Calculated properties

Experimentally, unstrained CeCuGe (P63/mmc) has a volume of 20.97 Å³/atom (diffraction). We ran DFT (r2SCAN) on CeCuGe (P6_3/mmc) (+1.6% equibiaxial strain in (0001)) (remark: doubtful: the run may have ended in a false, metastable or unconverged electronic or spin state) and found that its volume is 21.3 Å³/atom.
We ran SCAN on Ga3Al2AsSb4 (R3m) (-2.4% [0001] uniaxial strain, lateral dimensions fixed) and found that its calculated band gap is 0.00 eV.
We ran BEEF-vdW on Hf6MoWCo4 (I4/mmm) and found that its formation energy is -0.25 eV/atom.
When Pd2PtCu (P4/mmm) (with the lattice vectors of Pd2PtAu) is calculated with DFT (r2SCAN), the density of states within about 0.2 eV of the Fermi level is 1.477 states/eV per atom and the mean Fermi velocity is 2.580 10⁵ m/s.
When γ-InSe (-1% equibiaxial strain in (0001)) is calculated with rev-vdW-DF2, the volume is 29.5 Å³/atom.
When AgHg2GaTe4 (I-42m) is calculated with SG4, the elastic constant C44 is 21.49 GPa, the Poisson's ratio (Hill average) is 0.347, the longitudinal speed of sound in a polycrystal is 3.043 km/s, the transverse speed of sound in a polycrystal is 1.472 km/s and the elastic Debye temperature is 155.0 K.
We ran Stillinger-Weber (force field) on Cd3Hg2Te5 (R3m) and found that its shear modulus (Hill average) is 17.56 GPa, its Young's modulus (Hill average) is 46.31 GPa, its elastic constant C11 is 68.16 GPa, its elastic constant C12 is 30.87 GPa, its elastic constant C13 is 28.48 GPa and its elastic constant C33 is 70.37 GPa.
When BaMgN4 (C2) is calculated with DFT (r2SCAN), the volume is 15.4 Å³/atom.
We ran DFT (PBEsol) on VSeCl (C2/m) and found that its net magnetic moment is 0.13 μB/atom.
We ran DFT (PBEsol) on MgZnO2 (P63mc) (at 3 GPa) and found that its volume is 11.6 Å³/atom.
When CaMg2Sb2 (P-3m1) (+2% biaxial strain in the (0001) plane) is calculated with DFT (PBEsol), the energy relative to the unstrained cell is 6.370 meV/atom and the mean in-plane stress, positive in tension is 1.795 GPa.
When K4H4TeSSe2 (Cm) is calculated with DFT (PBEsol), the hole mass (harmonic mean over directions) is 0.812 m_e, the shear modulus (Hill average) is 5.17 GPa, the Young's modulus (Hill average) is 13.72 GPa, the Poisson's ratio (Hill average) is 0.326 and the longitudinal speed of sound in a polycrystal is 2.779 km/s.
When Ge2N2S (I4/mmm) is calculated with hybrid DFT (HSE06), the volume is 15.5 Å³/atom.
When CsPSSe2 (Immm) (under uniaxial strain of -1.6% in the [100] direction) is calculated with DFT (r2SCAN), the lowest optical phonon at the zone centre (negative if imaginary) is 28.09 cm⁻¹.
We ran r2SCAN+SOC on ZrMoN (Pmn2_1) and found that its density of states within about 0.2 eV of the Fermi level is 0.531 states/eV per atom.
We ran hybrid DFT (HSE06) on Ca4S3Se (Pm-3m) and found that its calculated smallest direct gap is 3.321 eV.
We ran DFT (r2SCAN) on YVO4 (I41/amd) (-3% biaxial strain in the (001) plane) and found that its strain normal to the (001) plane is 1.924 %.
We ran DFT (PBEsol) on Zr3Pd4Sb4 (I-42m) and found that its lowest optical phonon at the zone centre (negative if imaginary) is 92.93 cm⁻¹.
When NbW3 (P4/mmm) is calculated with HISS, the elastic Debye temperature is 368.9 K.
When Sc3WRu4 (P4/mmm) is calculated with HSE12, the volume is 15.8 Å³/atom.
We ran PBEsol+D3(BJ) on Sr2GeO4 (P21/c) and found that its volume is 14.3 Å³/atom.
We ran r2SCAN+rVV10 on CdSn2I6 (C2/m) and found that its lowest optical phonon at the zone centre (negative if imaginary) is 20.58 cm⁻¹.
We ran DFT (PBEsol) on Ba2TaO4 (I4/mmm) (at 6 GPa) and found that its volume is 15.0 Å³/atom.
We ran DFT (PBEsol) on Cd5HgS4Se2 (P-3m1) (remark: doubtful) and found that its density of states within about 0.4 eV of the Fermi level is 0.291 states/eV per atom.
When PtAu2Cu4 (I4/mmm) is calculated with DFT (r2SCAN), the resistivity from phonons at 300 K (in the basal plane) is 6.377 μΩ cm, the resistivity from phonons at 300 K (along c) is 5.462 μΩ cm, the electron-phonon coupling constant λ is 0.179 and the electrons' mean free path at 300 K is 22.07 nm.
When Ag2CdSiSSe3 (Cm) is calculated with DFT (r2SCAN), the lattice constant a is 8.094 Å, the lattice constant b is 8.194 Å, the lattice constant c is 7.188 Å, the density is 5.239 g/cm³, the mean distance to the nearest neighbour is 2.350 Å and the β of the conventional cell is 123.7 °.
When Ru2NiAl3 (P-3m1) (at 5 GPa) is calculated with DFT (r2SCAN), the volume is 12.4 Å³/atom.
When SrMg2Hf2O7 (I4/mmm) is calculated with HSE06+BSE, the binding energy of the lowest direct exciton is 0.652 eV, the energy of the lowest bright exciton is 5.242 eV and the refractive index at 589 nm with excitons is 1.962.
In experiments on Si0.5Ge0.5 (alloy, amorphous), the optical gap is 1.45 eV (film, hydrogenated a-Si,Ge:H, about 50 at.% Ge, glow discharge, Tauc plot). When zinc blende SiGe (F-43m) (under uniaxial strain of +2.25% in the [110] direction) is calculated with MS2, the calculated band gap is 0.73 eV.
When Y3Ir2Pd (P4/mmm) is calculated with r2SCAN+D3(BJ)-ATM, the formation energy is -0.92 eV/atom.
When PbI2 (P-3m1) is measured, the band gap is 2.6 eV (300 K). We ran r2SCAN+rVV10 on 6H-PbI2 (P3m1) and found that its calculated smallest direct gap is 2.588 eV.
When Al4AsSb3 (P-4m2) (under uniaxial strain of -2% in the [100] direction) is calculated with RS-DDH, the calculated band gap is 1.28 eV.